At the r2SCAN level, the Ru-Bi compound RuBi₂ [Pnnm] (fixed RuSb₂ cell) shows a bulk modulus of 176 GPa. At the PET-OMat-S (machine-learned potential) level, TaZr2C2Si [P3m1] shows a bulk modulus of 185 GPa. At the MACE-MPA-0 (machine-learned potential) level, copper manganese lead sulfide (Cu₂MnPbS₄) [I4̄2m] shows a bulk modulus of 56 GPa. According to EAM (force field), L11 PtAg [R-3m] has a bulk modulus of 190 GPa. At the EAM (force field) level, Ti2CuAl [P4/mmm] shows a bulk modulus of 84 GPa. At the MACE-MPA-0 (machine-learned potential) level, zinc tin hafnium oxide (Zn₂SnHfO₆) [R3] shows a bulk modulus of 131 GPa. According to PET-OMat-S (machine-learned potential), Ag6ZnSi [Pmm2] has a bulk modulus of 86 GPa. According to PBE, MgSnSi2O7 [C2] has a bulk modulus of 148 GPa. According to PW91, Rh (rhodium) [Fm3̄m] has a bulk modulus of 256 GPa. In the lab, it shows a bulk modulus of 264 GPa (fcc, ultrasound). According to PET-OMat-S (machine-learned potential), vanadium titanium molybdenum silicide (VTi₂MoSi₈) [P4/mmm] has a bulk modulus of 154 GPa. At the MACE-MPA-0 (machine-learned potential) level, scandium barium bismuth oxide (ScBa₂BiO₆) [Fm3̄m] (P4/mmm configuration, 100% heteroatomic pairs) shows a bulk modulus of 116 GPa. According to PBEsol, rock-salt InN [Fm-3m] has a bulk modulus of 179 GPa. Measurements on InN (Fm-3m) find a bulk modulus of 170 GPa (rocksalt). At the PET-OMat-S (machine-learned potential) level, yttrium palladium boride (YPd₄B) [P6/mmm] shows a bulk modulus of 137 GPa. According to PET-MAD-S 1.6+D3(BJ) (machine-learned potential), indium scandium nitride (InSc₂N₃) [P3̄m1] has a bulk modulus of 201 GPa. At the MACE-MPA-0 (machine-learned potential) level, cadmium zinc sulfide (CdZnS₂) [P3m1] (fixed CdZnSe₂ cell) shows a bulk modulus of 25 GPa. At the PET-OMat-S (machine-learned potential) level, C1 Hf2 N3 Ti2 [R3m] shows a bulk modulus of 249 GPa. According to EAM (force field), the Al-Mo-Co compound AlMoCo₆ [P6̄m2] has a bulk modulus of 142 GPa. According to PBEsol, sodium bismuth niobium oxide (Na₂BiNbO₆) [R3] has a bulk modulus of 126 GPa. According to PBEsol, cubic perovskite strontium ferrate(IV) has a bulk modulus of 169 GPa. In experiments on it, the bulk modulus is 146 GPa. According to MACE-MPA-0 (machine-learned potential), the Ti-Pd compound TiPd [Pm3̄m] (fixed HfPd cell) has a bulk modulus of 73 GPa. At the PET-OMAD-S (machine-learned potential) level, GaInSb2 [Ima2] shows a bulk modulus of 43 GPa. According to PBEsol, sodium cobalt aluminum oxide (Na₂CoAlO₄) [C2/m] has a bulk modulus of 146 GPa. At the PET-OMAD-S (machine-learned potential) level, ZrTi3Si4 [Pmmm] shows a bulk modulus of 127 GPa. According to PET-OMat-S (machine-learned potential), strontium tin sulfide (SrSnS₂) [P2₁/c] has a bulk modulus of 32 GPa. At the PBEsol level, Cl1 F2 K1 [R3̄m] shows a bulk modulus of 23 GPa. At the PET-MAD-S 1.6 (machine-learned potential) level, As2 In4 N1 P1 [P4̄2m] shows a bulk modulus of 72 GPa. At the GFN1-xTB (tight binding) level, C6 Si5 Sn1 [P31m] shows a bulk modulus of 193 GPa. According to PET-MAD-S 1.6 (machine-learned potential), C1 I4 Pb4 [I4/mmm] has a bulk modulus of 34 GPa. According to PET-OMat-S (machine-learned potential), titanium platinum silicide (Ti₃PtSi₄) [Pm] has a bulk modulus of 139 GPa. At the r2SCAN level, hexagonal WO3 [P6/mmm] shows a bulk modulus of 194 GPa. As measured, WO3 (P21/c) has a bulk modulus of 27 GPa. At the PET-OMat-S (machine-learned potential) level, Co4GeSi3 [Pm] shows a bulk modulus of 175 GPa. According to SevenNet-l3i5 (machine-learned potential), Ge2 O6 Sn1 Zr1 [P4/mmm] has a bulk modulus of 166 GPa.